First-principles data

GGA-PBE predicts that AlSb ((001) biaxial strain, ε = -4.5%) has a static dielectric constant of 13. Experimentally, unstrained AlSb (F-43m) has a static permittivity of 12.04. GGA-PBEsol predicts that AlBN2 in No. 26 has a static dielectric constant of 10. GGA-PBEsol predicts that cubic perovskite RbZnF3 in Pm-3m (+1.5% shear strain between [110] and [001]) has a static dielectric constant of 8. GGA-PBE gives In2SeS in Pmn21 a static dielectric constant of 16.